Simulation summary

r2SCAN+rVV10 gives cesium potassium indium antimonide (CsKIn$_2$Sb$_8$) [Pmn2$_1$, no. 31] a formation energy of -0.3 eV per atom. DFT-HSE06 predicts that Ca3MgAlCO2N [R3m] has a formation energy of -1.6 eV per atom. DFT-r2SCAN predicts that intermetallic VMo$_2$Tc [Fm$\bar{3}$m, no. 225] has a formation energy of -0.1 eV per atom. r2SCAN+U predicts that AlTiBO$_5$ [P$\bar{1}$, no. 2] has a formation energy of -3.0 eV per atom. rev-vdW-DF2 predicts that LaThSbS [R3m] has a formation energy of -1.6 eV per atom. DFT-r2SCAN predicts that CaAlB$_3$O$_7$ [P3m1, no. 156] has a formation energy of -2.7 eV per atom. DFT-r2SCAN gives strontium platinum indium arsenide (Sr$_2$PtIn$_2$As$_3$) [P$\bar{6}$m2, no. 187] a formation energy of -0.9 eV per atom. DFT-r2SCAN gives Rb$_2$Zn$_2$As$_2$Br [I4/mmm, no. 139] a formation energy of -0.9 eV per atom. DFT-r2SCAN predicts that Mg2SnN [P63/mmc] has a formation energy of -0.6 eV per atom. DFT-HSE06 predicts that AlBN$_2$ [P$\bar{4}$m2, no. 115] has a formation energy of -1.0 eV per atom. DFT-r2SCAN predicts that LaCuAsO [P4/nmm] has a formation energy of -1.9 eV per atom. r2SCAN+U predicts that ordered W$_{0.125}$Mo$_{0.875}$O$_3$ [Cm, no. 8] has a formation energy of -1.9 eV per atom. DFT-r2SCAN gives potassium cobalt arsenide (KCo$_2$As$_2$) [I4/mmm, no. 139] a formation energy of -0.4 eV per atom. DFT-r2SCAN predicts that magnesium germanide (MgGe) [Cmcm, no. 63] has a formation energy of 0.0 eV per atom. r2SCAN+rVV10 gives AgCuB$_2$S$_4$ [I$\bar{4}$, no. 82] a formation energy of -0.4 eV per atom. r2SCAN+rVV10 predicts that Hf2BeGeTe [P-6m2] has a formation energy of -0.7 eV per atom. DFT-HSE06 predicts that ditellurium pentoxide [P2$_1$/c, no. 14] has a formation energy of -0.9 eV per atom. DFT-HSE06 predicts that Pb4La2O7 [P-1] has a formation energy of -2.0 eV per atom. DFT-r2SCAN gives BaCo2Al9 [P6/mmm] a formation energy of -0.4 eV per atom. r2SCAN+U predicts that CuCmO$_2$ [R$\bar{3}$m, no. 166] has a formation energy of -2.4 eV per atom. DFT-r2SCAN gives strontium titanium palladium antimonide (SrTiPd$_2$Sb$_2$) [I$\bar{4}$2d, no. 122] a formation energy of -0.8 eV per atom. r2SCAN+U predicts that vanadyl molybdate [P4/n, no. 85] has a formation energy of -2.1 eV per atom. DFT-HSE06 gives LiZnGaGeP$_2$S$_2$ [P$\bar{4}$2$_1$m, no. 113] a formation energy of -0.7 eV per atom. r2SCAN+rVV10 predicts that intermetallic RuIr$_2$ [P6$_3$/mmc, no. 194] has a formation energy of 0.0 eV per atom. r2SCAN+rVV10 predicts that lithium phosphate [Cmcm, no. 63] (spin-unpolarized) has a formation energy of -2.6 eV per atom. In the lab, Li3PO4 (Pmn21) shows a formation enthalpy of -2096 kJ/mol (powder, 298.15 K, evaluated thermochemical data). DFT-r2SCAN gives niobium molybdenum selenide (Nb$_2$MoSe) [P4/nmm, no. 129] a formation energy of -0.4 eV per atom. DFT-r2SCAN gives lanthanum platinum boride (LaPt$_3$B) [P4mm, no. 99] a formation energy of -1.0 eV per atom. r2SCAN+rVV10 predicts that LaO(O3) [Pmn21] has a formation energy of -1.8 eV per atom. DFT-r2SCAN gives intermetallic PtGaAl [F$\bar{4}$3m, no. 216] a formation energy of -0.8 eV per atom. DFT-HSE06 predicts that sodium hexafluorovanadate(III) [Ia$\bar{3}$, no. 206] has a formation energy of -3.1 eV per atom. DFT-r2SCAN gives Re$_3$CN [P6$_3$mc, no. 186] a formation energy of 0.1 eV per atom. r2SCAN+rVV10 gives lithium niobium vanadium sulfide (Li$_2$NbVS$_4$) [Pmma, no. 51] a formation energy of -1.4 eV per atom.